Q: What does GGA-PBE give for Be15Ti6Co8 (Fm-3m)?
A: The maximum site-projected spin moment is 0.000 Bohr magnetons.

Task: estimate the GGA-PBE result for tetragonal Mg₂Mn₅GeC₂ (P4/mbm).
Answer: maximum site-projected spin moment 1.740 Bohr magnetons

Q: What does GGA-PBE give for HfTaMoC3 (C2/c) (+2% uniaxial strain along [010])?
A: The maximum first-shell bond length around carbon is 2.306 angstrom and the strain averaged over the two transverse directions is -0.500 %.

Task: estimate the GGA-PBEsol result for Mg2Pb3S4Se (Imm2).
Answer: unit-cell edge length a 3.958 angstrom, unit cell dimension b 5.783 angstrom, c lattice constant 20.26 angstrom, crystal density 6.282 g/cc, ⟨dNN⟩ 2.739 angstrom and distance from sulfur to the closest atom in its first coordination shell 2.579 angstrom

Task: estimate the GGA-PBEsol result for pyrochlore indium germanate (at p = 6 GPa).
Answer: average volume per atom 10.3 Å³/atom
In experiments on In2Ge2O7 (C2/m) at ambient pressure, the volume is 12.73 Å³/atom (300 K, diffraction).

Q: What does r²SCAN give for perovskite yttrium chromite (-1% (100) biaxial strain) (remark: not the ground state)?
A: The unit-cell edge length a is 5.597 angstrom, the unit cell dimension b is 7.477 angstrom, the c lattice constant is 5.194 angstrom, the crystal density is 5.772 g/cc, the ⟨dNN⟩ is 2.027 angstrom and the distance from yttrium to the closest atom in its first coordination shell is 2.219 angstrom.
When YCrO3 (orthorhombic perovskite, Pnma) is measured, a = 7.533, b = 5.521, c = 5.242 Å (321 K, Pmnb setting, time-of-flight neutron powder diffraction, on the paper's own axes). When unstrained YCrO3 (Pnma) is measured, the density is 5780 kg/m³.

Q: What does GGA-PBEsol give for tetragonal EuAl₄ (I4/mmm)?
A: The maximum site-projected spin moment is 6.535 Bohr magnetons.

Task: estimate the PBE+D3(BJ) result for rhombohedral As₈Te₉ (R-3m) (-0.5% (0001) biaxial strain).
Answer: unit-cell edge length a 4.006 angstrom, c lattice constant 95.38 angstrom, crystal density 6.567 g/cc, ⟨dNN⟩ 2.823 angstrom, distance from arsenic to the closest atom in its first coordination shell 2.626 angstrom and maximum first-shell bond length around arsenic 2.960 angstrom

Task: estimate the r²SCAN result for orthorhombic Th₃Cd₅ (Cmcm).
Answer: electronic density of states near the Fermi level (within about 0.4 eV) 0.879 states/eV per atom

Q: What does WC give for cubic PTO (PbTiO₃) (Pm-3m) (at p = 5 GPa) (remark: doubtful)?
A: The average electron effective mass is 0.63 m0.

Task: estimate the PET-OMat-S (machine-learned potential) result for trigonal Cd₇ZnSe₈ (P3m1).
Answer: VRH shear modulus G 15.85 GPa, Young's modulus (Voigt–Reuss–Hill average) 42.61 GPa, C11 66.31 GPa, C12 37.03 GPa, C13 31.23 GPa and C33 78.11 GPa

Q: What does PBE+D3(BJ) give for trigonal In₃GaTe₂Se₂ (P3m1) (+0.8% (0001) biaxial strain)?
A: The ε⊥ (normal to the (0001) plane) is -0.560 %.

Task: estimate the r²SCAN result for tetragonal Ba₂ZrTiO₆ (P4/mmm).
Answer: calculated minimum vertical band gap 2.471 eV

Task: estimate the GGA-PBEsol result for orthorhombic Ti₆BC₃ (Amm2) (lattice fixed to that of Mo₆BC₃).
Answer: electronic density of states near the Fermi level (within about 0.2 eV) 0.712 states/eV per atom

Task: estimate the GGA-PBEsol result for orthorhombic PdAuSn₈ (C222) (uniaxial [010] strain of +1.6%).
Answer: unit-cell edge length a 6.430 angstrom, unit cell dimension b 11.69 angstrom, c lattice constant 6.463 angstrom, crystal density 8.563 g/cc, ⟨dNN⟩ 2.797 angstrom and distance from gold to the closest atom in its first coordination shell 2.856 angstrom

Q: What does GGA-PBE give for MnFeCoNi9 (P4mm)?
A: The calculated band-gap energy is 0.00 eV.